Computed values

Q: What does HSE06 give for K2BaW2O8 (R-3m)?
A: The computed minimum direct band gap is 6.46 eV.

Q: What does r²SCAN give for Li3TiCl6 (P2/m)?
A: The maximum on-site magnetic moment is 0.73 μ_B, the spontaneous magnetization is 0.00 T and the energy gain of the FM state over the most stable alternative spin configuration is -11 meV per magnetic atom.

Q: What does r²SCAN give for K2PtS2 (Immm)?
A: The density ρ is 4.64 g/cm^3, the formation energy with respect to competing phases is -117 meV/atom and the energy of cohesion is 3.78 eV/atom.

Task: estimate the r²SCAN result for Mn3GaN (P4/mmm).
Answer: average volume per atom 12 Å³/atom
As measured, Mn3GaN (Pm-3m) has a volume of 11.85 Å³/atom (diffraction).

Q: What does r²SCAN+U give for Hg2Ni3F15 (P1)?
A: The density ρ is 5.75 g/cm^3.

Q: What does r²SCAN+rVV10 give for Cs3PSe3 (P2_13)?
A: The density ρ is 3.91 g/cm^3, the formation energy with respect to competing phases is 47 meV/atom and the energy of cohesion is 3.07 eV/atom.

Q: What does r²SCAN give for LiCuGe (P-4m2)?
A: The formation energy from the elements is -0.2 eV/atom.

Q: What does r²SCAN+U give for Mn5O8 (Imm2)?
A: The density ρ is 4.55 g/cm^3.
Experimentally, Mn5O8 (monoclinic, C2/m) has a density of 4.85 g/cm³ (293 K).

Task: estimate the PBE result for PbPtF6 (R-3).
Answer: density ρ 7.53 g/cm^3, formation energy with respect to competing phases 21 meV/atom and energy of cohesion 3.71 eV/atom
As measured, PbPtF6 (BaGeF6 type, R-3m) has a density of 7.98 g/cm³ (powder).

Q: What does r²SCAN+rVV10 give for LiTaOCl4 (C2/c)?
A: The computed bandgap is 3.4 eV.

Q: What does HSEsol give for Li2SrSnSe4 (I-42m)?
A: The computed minimum direct band gap is 2.57 eV, the computed band gap with SOC is 2.56 eV, the density ρ is 4.50 g/cm^3 and the formation energy with respect to competing phases is -18 meV/atom.

Task: estimate the HSE06 result for PbBr3 (Fm-3m).
Answer: magnetic moment 0.0 Bohr magnetons per atom

Q: What does r²SCAN give for V2Rh6B (Fm-3m)?
A: The density ρ is 10.26 g/cm^3, the formation energy with respect to competing phases is 77 meV/atom, the energy of cohesion is 5.73 eV/atom and the D(EF) is 1.00 per eV per atom.

Task: estimate the r²SCAN result for BaAu2SnSe4 (I222).
Answer: magnetic moment 0.0 Bohr magnetons per atom

Task: estimate the r²SCAN result for RbCuCl3 (C2/c).
Answer: computed bandgap 1.0 eV

Q: What does r²SCAN+rVV10 give for Rb5CuO2S (P4/mmm)?
A: The average volume per atom is 30 Å³/atom.

Task: estimate the PBE result for Eu2AsBr (R-3m).
Answer: magnetic moment 3.5 Bohr magnetons per atom

Q: What does r²SCAN give for ZrFeSiH (P4/mmm)?
A: The average volume per atom is 12 Å³/atom.

Q: What does r²SCAN give for K2Au2SnS4 (C222)?
A: The bulk modulus B0 is 23 GPa.

Task: estimate the r²SCAN+U result for Ba2MnRhO6 (P-3m1).
Answer: density ρ 6.22 g/cm^3 and formation energy with respect to competing phases 35 meV/atom

Task: estimate the r²SCAN result for AgLuS2 (P2_1/c).
Answer: modulus of rigidity (G) 27 GPa and Young's modulus of elasticity 71 GPa

Task: estimate the r²SCAN result for MnBe5 (P-3m1).
Answer: formation energy from the elements -0.1 eV/atom

Q: What does r²SCAN give for Ca2PN3 (Cmce)?
A: The density ρ is 3.38 g/cm^3, the formation energy with respect to competing phases is -228 meV/atom and the energy of cohesion is 4.98 eV/atom.

Q: What does an optimally tuned hybrid (PBE-based) give for pre-perovskite PbTiO3 (I4/m)?
A: The tuned short-range exact-exchange mixing parameter is 19.7 % and the Wannier spread Ω of the orbital used for tuning is 1.27 Å².